Calculated properties

Within r²SCAN+U, BaCl2EuH2O2 [P3m1] is found to have a T_Curie of 0.85 K, a magnetic ordering temperature in the mean-field approximation of 1.7 K, a ΘCW of 1.7 K and a spin-wave bandwidth of 0.18 meV. Within r²SCAN+U, Br6EuSn2 [R-3m] is found to have a T_Curie of 3.2 K, a magnetic ordering temperature in the mean-field approximation of 6.6 K, a ΘCW of 6.6 K and a spin-wave bandwidth of 0.73 meV. In2La5Te2 [Cmce] was studied in r2SCAN meta-GGA, where its T_Curie equals 173 K, its magnetic ordering temperature in the mean-field approximation equals 282 K, its ΘCW equals 279 K and its spin-wave bandwidth equals 439 meV. Within r2SCAN meta-GGA, Cu3GeRh4 [I4/mmm] is found to have a T_Curie of 170 K, a magnetic ordering temperature in the mean-field approximation of 207 K, a ΘCW of 207 K, a spin-wave stiffness constant D of 663 meV Å² and an exchange stiffness parameter of 4.6 pJ/m. melilite-type Eu2MgO7Si2 was studied in r²SCAN+U, where its T_Curie equals 1.1 K, its magnetic ordering temperature in the mean-field approximation equals 3.4 K, its ΘCW equals 3.4 K, its spin-wave bandwidth equals 0.47 meV, its spin-wave stiffness constant D equals 0.37 meV Å² and its exchange stiffness parameter equals 0.01 pJ/m. Within r2SCAN meta-GGA, CoGaLaZn2 [P4/mmm] is found to have a T_Curie of 84 K and a spin-wave bandwidth of 111 meV. Within r2SCAN meta-GGA, Ge2IrY6 [P-62m] is found to have a T_Curie of 111 K, a magnetic ordering temperature in the mean-field approximation of 156 K, a ΘCW of 156 K and a spin-wave bandwidth of 254 meV. Al4ScTi [F-43m] was studied in r2SCAN meta-GGA, where its T_Curie equals 283 K. CrSb2Sc6 [P-62m] was studied in r2SCAN meta-GGA, where its T_Curie equals 611 K, its magnetic ordering temperature in the mean-field approximation equals 748 K, its ΘCW equals 748 K and its spin-wave bandwidth equals 180 meV. SrAgF6 [R-3m] was studied in r2SCAN meta-GGA, where its T_Curie equals 140 K, its magnetic ordering temperature in the mean-field approximation equals 235 K and its ΘCW equals 235 K. Sc3Fe2Zn [P4/mmm] was studied in r2SCAN meta-GGA, where its T_Curie equals 788 K. Ag3F12KNa4 [Im-3] was studied in r2SCAN meta-GGA, where its T_Curie equals 1.1 K, its spin-wave stiffness constant D equals 6.1 meV Å² and its exchange stiffness parameter equals 0.02 pJ/m. Within r²SCAN+U, rocksalt EuS is found to have a T_Curie of 31 K, a magnetic ordering temperature in the mean-field approximation of 42 K, a ΘCW of 42 K, a spin-wave bandwidth of 5.3 meV, a spin-wave stiffness constant D of 6.8 meV Å² and an exchange stiffness parameter of 0.38 pJ/m. In the lab, it shows a Curie temperature of 16.6 K (on a powder) and a Curie-Weiss temperature of 19 K (NaCl type). InMn2O6Sc [R3] was studied in r2SCAN meta-GGA, where its T_Curie equals 88 K, its magnetic ordering temperature in the mean-field approximation equals 146 K, its ΘCW equals 130 K, its spin-wave bandwidth equals 44 meV, its spin-wave stiffness constant D equals 28 meV Å² and its exchange stiffness parameter equals 0.81 pJ/m. GeSe8Ti4 [R-3m] was studied in r2SCAN meta-GGA, where its T_Curie equals 101 K. Within r2SCAN meta-GGA, CoFeO4Rh [P4_122] is found to have a T_Curie of 290 K, a magnetic ordering temperature in the mean-field approximation of 409 K and a spin-wave stiffness constant D of 390 meV Å². When CoFeO4Rh (Fd-3m) is measured, the Curie temperature is 355 K. Within r2SCAN meta-GGA, Ti5Sb3 [P63/mcm] is found to have a T_Curie of 74 K, a magnetic ordering temperature in the mean-field approximation of 102 K, a ΘCW of 102 K, a spin-wave stiffness constant D of 303 meV Å² and an exchange stiffness parameter of 1.4 pJ/m. Within r2SCAN meta-GGA, MnNbZr [I4mm] is found to have a T_Curie of 868 K, a magnetic ordering temperature in the mean-field approximation of 1120 K, a ΘCW of 1120 K, a spin-wave bandwidth of 384 meV, a spin-wave stiffness constant D of 867 meV Å² and an exchange stiffness parameter of 15 pJ/m. Ba3YZr2O9 [P-3m1] was studied in r2SCAN meta-GGA, where its T_Curie equals 66 K, its spin-wave stiffness constant D equals 533 meV Å² and its exchange stiffness parameter equals 0.89 pJ/m. Within r2SCAN meta-GGA, CrMgNi6 [P4/mmm] is found to have a T_Curie of 327 K. Within r2SCAN meta-GGA, MnO6RhSn [P4_2nm] is found to have a T_Curie of 99 K, a magnetic ordering temperature in the mean-field approximation of 176 K, a spin-wave bandwidth of 100 meV, a spin-wave stiffness constant D of 167 meV Å² and an exchange stiffness parameter of 1.4 pJ/m. Within r²SCAN+U, EuN10Si7 [Pc] is found to have a T_Curie of 0.44 K, a magnetic ordering temperature in the mean-field approximation of 0.61 K, a ΘCW of 0.61 K, a spin-wave bandwidth of 0.089 meV, a spin-wave stiffness constant D of 0.27 meV Å² and an exchange stiffness parameter of 0.00 pJ/m. Within r2SCAN meta-GGA, Ag2Mn3O8Se2Sr4 [I4/mmm] is found to have a T_Curie of 210 K, a magnetic ordering temperature in the mean-field approximation of 348 K, a ΘCW of 321 K, a spin-wave bandwidth of 96 meV, a spin-wave stiffness constant D of 97 meV Å² and an exchange stiffness parameter of 1.5 pJ/m. AgF4Ni [Cmmm] was studied in r2SCAN meta-GGA, where its T_Curie equals 193 K, its magnetic ordering temperature in the mean-field approximation equals 251 K, its spin-wave bandwidth equals 203 meV, its spin-wave stiffness constant D equals 628 meV Å² and its exchange stiffness parameter equals 3.3 pJ/m. Ti5Mn4 [P-3m1] was studied in r2SCAN meta-GGA, where its T_Curie equals 1060 K, its magnetic ordering temperature in the mean-field approximation equals 1410 K, its ΘCW equals 1380 K and its spin-wave bandwidth equals 496 meV. EuO8Re2 [P-3m1] was studied in r²SCAN+U, where its T_Curie equals 0.51 K, its magnetic ordering temperature in the mean-field approximation equals 0.66 K, its ΘCW equals 0.66 K, its spin-wave bandwidth equals 0.074 meV, its spin-wave stiffness constant D equals 0.31 meV Å² and its exchange stiffness parameter equals 0.00 pJ/m. Within r2SCAN meta-GGA, AgCl6CsIr [P312] is found to have a T_Curie of 66 K, a magnetic ordering temperature in the mean-field approximation of 120 K, a ΘCW of 120 K, a spin-wave stiffness constant D of 215 meV Å² and an exchange stiffness parameter of 0.31 pJ/m. Au2Eu3 [R-3] was studied in r²SCAN+U, where its T_Curie equals 162 K, its magnetic ordering temperature in the mean-field approximation equals 189 K, its ΘCW equals 186 K, its spin-wave bandwidth equals 20 meV, its spin-wave stiffness constant D equals 79 meV Å² and its exchange stiffness parameter equals 4.8 pJ/m. Ir4Ni [R-3m] was studied in r2SCAN meta-GGA, where its T_Curie equals 180 K. FeLi2O8Pd3 [R-3m] was studied in r2SCAN meta-GGA, where its T_Curie equals 105 K, its magnetic ordering temperature in the mean-field approximation equals 122 K, its ΘCW equals 122 K, its spin-wave stiffness constant D equals 145 meV Å² and its exchange stiffness parameter equals 1.5 pJ/m. Within r2SCAN meta-GGA, As3MnZr5 [P6_3/mcm] is found to have a T_Curie of 152 K, a magnetic ordering temperature in the mean-field approximation of 193 K, a ΘCW of 193 K, a spin-wave bandwidth of 94 meV, a spin-wave stiffness constant D of 762 meV Å² and an exchange stiffness parameter of 3.5 pJ/m. BaCaFeO6Sr [F-43m] was studied in r2SCAN meta-GGA, where its T_Curie equals 156 K, its magnetic ordering temperature in the mean-field approximation equals 177 K, its ΘCW equals 177 K, its spin-wave stiffness constant D equals 207 meV Å² and its exchange stiffness parameter equals 2.5 pJ/m.